Calculated properties

natrotantite (Ta4Na2O11), without spin polarization by r²SCAN+U -> formation energy -3.09 eV per atom
rock-salt SnTe [Fm-3m] by rev-vdW-DF2 -> formation energy -0.31 eV per atom; vs observed: formation enthalpy -61.1 kJ/mol (cubic)
AlMnSr2O5 [Ima2, #46] by SCAN -> formation energy -2.96 eV per atom
BaIn4O7 [Cmcm] by HSEsol -> formation energy -1.81 eV per atom
CaC3H3Br2 [P-3, #147] by DFT (r2SCAN) -> formation energy -0.84 eV per atom
Fe2Mn5 [C2/c, #15] by DFT (r2SCAN) -> formation energy 0.08 eV per atom
ZrBaKSbO6 [P4/mmm, #123] by DFT (r2SCAN) -> formation energy -2.70 eV per atom
Al2ZnNb [I4/mmm, #139] by DFT (r2SCAN) -> formation energy -0.30 eV per atom
1T-Ta2CS2 [P-3m1] by DFT (r2SCAN) -> formation energy -1.06 eV per atom
ordered TaGa2.5Al0.5 [P21, #4] by r²SCAN+rVV10 -> formation energy -0.27 eV per atom
Al3IrTa2 [R-3m, #166] by DFT (r2SCAN) -> formation energy -0.63 eV per atom
Al6Hf2Na2C7 [P-3m1, #164] by DFT (r2SCAN) -> formation energy -0.30 eV per atom
TiCu2Cs2SiO6 [P2/c, #13] by r²SCAN+rVV10 -> formation energy -2.16 eV per atom
Al3ZnCu2PdRh [R3m, #160] by DFT (r2SCAN) -> formation energy -0.59 eV per atom
LiSiSe2 [P2/m, #10] by DFT (r2SCAN) -> formation energy -0.86 eV per atom
cubic Laves phase Co2Nb by DFT (r2SCAN) -> formation energy -0.07 eV per atom; vs observed: formation enthalpy -13.7 kcal/mol (298 K)
NaAcSe2 [R-3m] by PBE0 -> formation energy -1.96 eV per atom
Nb3SrCl3F6 [C2/m, #12] by DFT (r2SCAN) -> formation energy -2.77 eV per atom
MgLu2GeO6 [P21/c, #14] by hybrid DFT (HSE06) -> formation energy -2.94 eV per atom
Zr3MnCa2O9 [P-3, #147] by DFT (r2SCAN) -> formation energy -3.36 eV per atom
YSiBO5 [P21/c, #14] by DFT (r2SCAN) -> formation energy -3.24 eV per atom
Sn2Ru8Ta3Ti3 [Pm-3m, #221] by r²SCAN+rVV10 -> formation energy -0.52 eV per atom
Pb4Na3KTe2Se4 [R-3m, #166] by r²SCAN+rVV10 -> formation energy -0.83 eV per atom
CsGdO2 [R-3m] by hybrid DFT (HSE06) -> formation energy -2.61 eV per atom
YLaN2 [P4/nmm, #129] by r²SCAN+rVV10 -> formation energy -1.76 eV per atom
GaAlSb2 [I-42d] by r²SCAN+rVV10 -> formation energy -0.22 eV per atom
L12 SnPt3 by DFT (r2SCAN) -> formation energy -0.39 eV per atom; vs observed: formation enthalpy -0.52 eV per atom (give or take 0.022, at 298 K, by direct calorimetry)
CuIr [P-3m1, #164] by DFT (r2SCAN) -> formation energy 0.04 eV per atom
Al3CsSi2F18 [P3m1, #156] by DFT (r2SCAN) -> formation energy -3.57 eV per atom
Re3RuNi2O11F [Amm2, #38] by DFT (r2SCAN) -> formation energy -1.56 eV per atom
RbMoS2 [P21/m] by DFT (r2SCAN) -> formation energy -0.98 eV per atom
RhPdTe2 [P-3m1, #164] by DFT (r2SCAN) -> formation energy -0.36 eV per atom